hexagonal WMoTe₄ (#187) by MACE-MPA-0+D3(BJ) (machine-learned potential) => VRH shear modulus G 28.24 GPa, Hill-averaged Young's modulus 70.70 GPa, C11 141.5 GPa, C12 47.71 GPa, C13 13.43 GPa, C33 54.79 GPa
tetragonal MnFe₂Co₉ (#123) by MEAM (force field) => VRH shear modulus G 79.64 GPa, Hill-averaged Young's modulus 211.4 GPa, C11 271.1 GPa, C12 173.2 GPa, C13 169.6 GPa, C33 270.3 GPa
hexagonal BN by LDA => VRH shear modulus G 95.13 GPa, Hill-averaged Young's modulus 232.2 GPa, C11 904.1 GPa, C12 206.9 GPa, C13 -2.39 GPa; vs experimental value: Young's modulus 84 GPa (hexagonal, ceramic), C11 811 GPa (hexagonal layered, inelastic x-ray scattering), C12 150 GPa (hexagonal); BN (cubic, F-43m): shear modulus 409 GPa (isotropic average)
cubic Al₄SbAs₃ (#215) by PET-OMat-S+D3(BJ) (machine-learned potential) => VRH shear modulus G 34.99 GPa, Hill-averaged Young's modulus 89.48 GPa, C11 98.10 GPa, C12 51.95 GPa, C44 46.27 GPa
rhombohedral ZnSiO₃ (#155) by PBEsol => VRH shear modulus G 87.36 GPa, Hill-averaged Young's modulus 232.8 GPa, C11 367.1 GPa, C12 219.3 GPa, C13 119.2 GPa
Ta2HfN3 (P-6) by MACE-MPA-0 (machine-learned potential) => VRH shear modulus G 93.19 GPa, Hill-averaged Young's modulus 249.7 GPa, C11 375.2 GPa, C12 236.4 GPa, C13 161.9 GPa, C33 467.1 GPa
trigonal Na₃LiS₄ (#164) by PET-MAD-S 1.6+D3(BJ) (machine-learned potential) (remark: doubtful: the cell is unstable against strain in DFT) => VRH shear modulus G 13.88 GPa, Hill-averaged Young's modulus 36.44 GPa, C11 63.56 GPa, C12 29.80 GPa, C13 10.18 GPa, C33 66.23 GPa
Si by r2SCAN => VRH shear modulus G 69.40 GPa, Hill-averaged Young's modulus 168.4 GPa, C11 169.4 GPa, C12 62.31 GPa, C44 82.56 GPa; vs experimental value: shear modulus 68.1 GPa (treated as isotropic solid), Young's modulus 160 GPa (diamond), C11 165.7 GPa (diamond cubic, single crystal, 300 K, picosecond acoustics phonon imaging), C12 65.2 GPa (single crystal, 300 K), C44 79.62 GPa (cubic, single crystal, 298 K)